* hexagonal InCuAl2O4 (P-6m2): SevenNet-l3i5 (machine-learned potential) formation energy -2.08 eV/atom
* monoclinic Au3Cu3Sn2 (Pm): PET-OMat-S (machine-learned potential) bulk modulus 90 GPa
* β-cristobalite silicon(IV) oxide (I-42d), +1.5% biaxial strain in the (001) plane: Vashishta (force field) volume 14.8 Å³/atom [expt.: unstrained SiO2 (P3221): volume 13.03 Å³/atom (diffraction)]
* CsCl-type HfRu: DFT-PBEsol lattice constant a 3.204 Å, density 14.12 g/cm³, mean distance to the nearest neighbour 2.774 Å [expt.: a = 3.225 Å (diffraction)]
* rhombohedral CoZnTe2 (R-3m): DFT-PBEsol volume 20.1 Å³/atom
* calcite-type InBO3 (R-3c): HSE06@PBE theoretical smallest direct gap 5.137 eV
* monoclinic zirconium(IV) silicate (C2/m): DFT-PBEsol formation energy -3.04 eV/atom [expt.: ZrSiO4 (α, I41/amd): formation enthalpy -2031.2 kJ/mol (298 K)]
* AgCu2Sb (P3m1), +1.5% uniaxial strain along [11-20]: DFT-PBE mean transverse strain -0.794 %
* orthorhombic germanium(II) fluoride (Pnma), +1.5% biaxial strain in the (001) plane: DFT (LDA) (remark: doubtful) hole mass (harmonic mean over directions) 5.715 m_e
* MnAu2 (I4/mmm): MACE-MPA-0 (machine-learned potential) volume 17.3 Å³/atom
* orthorhombic Sr4VNbO8 (Cmmm): DFT-r2SCAN magnetic moment 0.00 μB/atom
* rhombohedral SnSc2Te4 (R-3m): rVV10 volume 31.7 Å³/atom
* Ni4MnCu3 (I4/mmm): DFT-PBE theoretical band gap 0.00 eV
* SnPtS4 (P2/m), -2.25% biaxial strain in the (001) plane, other dimensions held: PBE+D3(BJ) theoretical smallest direct gap 0.953 eV
* hexagonal CsLuS2 (P6_3/mmc), +1.5% biaxial strain in the (0001) plane: DFT-PBEsol volume 27.3 Å³/atom
* orthorhombic CaLaCoO4 (P2_12_12_1): PBE+U volume 14.9 Å³/atom
* WC-type niobium(III) nitride (P-6m2): DFT-r2SCAN volume 10.9 Å³/atom [expt.: volume 10.44 Å³/atom (diffraction)]
* orthorhombic VAsF (Cmmm): DFT-PBEsol formation energy -1.15 eV/atom
* monoclinic ordered Ge0.5625Si0.4375 (Pm), -2.4% biaxial strain in the (100) plane: GFN1-xTB (tight binding) volume 22.5 Å³/atom
* rhombohedral CuV3O7 (R-3): PBE+U volume 11.7 Å³/atom
* HfSn3Se8 (P-4m2), at 8 GPa: DFT-PBE (remark: doubtful: the average over energy may be far from the value at the Fermi level itself, and can even change the other way) density of states within about 0.4 eV of the Fermi level 0.217 states/eV per atom
* Hg2SeTe (P3m1): DFT-PBE bulk modulus 37 GPa
* orthorhombic Ag2GeS3 (Cmc2_1): DFT-r2SCAN hole mass (harmonic mean over directions) 0.954 m_e
* tetragonal MnFePt3Ni3 (P-4m2): SevenNet-l3i5 (machine-learned potential) shear modulus (Hill average) 72.19 GPa, Young's modulus (Hill average) 196.9 GPa, elastic constant C11 303.5 GPa, elastic constant C12 192.4 GPa, elastic constant C13 216.2 GPa, elastic constant C33 315.1 GPa
* monoclinic Ru5GeSi2 (P2/m), -2% biaxial strain in the (100) plane: DFT-PBE volume 13.3 Å³/atom
* trigonal Cd2ZnSTe2 (P3m1): DFT-PBE lattice constant a 4.405 Å, lattice constant c 10.96 Å, density 5.208 g/cm³, mean distance to the nearest neighbour 2.662 Å
* rhombohedral InGaAl2S6 (R3): PW91 (remark: doubtful: it includes the strain energy of another functional's geometry) formation energy -0.81 eV/atom
* monoclinic TaW7 (C2/m), -2.25% biaxial strain in the (001) plane: BLYP density of states within about 0.2 eV of the Fermi level 0.423 states/eV per atom
* trigonal ordered AlAs0.5Sb0.5 (P3m1): MACE-MPA-0 (machine-learned potential) elastic constant C44 25.20 GPa, Poisson's ratio (Hill average) 0.304, Vickers hardness (empirical estimate) 4.200 GPa, longitudinal speed of sound in a polycrystal 5.011 km/s, transverse speed of sound in a polycrystal 2.658 km/s, elastic Debye temperature 296.9 K
* trigonal Ga2AlN2As (P3m1): PBEsol+SOC density of states within about 0.4 eV of the Fermi level 0.160 states/eV per atom
* TiSn3S4Te4 (C2/m), +3.6% shear strain between [100] and [010]: optB88-vdW density of states within about 0.4 eV of the Fermi level 0.419 states/eV per atom, energy relative to the unstrained cell 2.331 meV/atom, shear stress 0.708 GPa
* tetragonal Hf2Zr4Ni3Pt3Ge6 (P-4m2): DFT-PBEsol volume 17.8 Å³/atom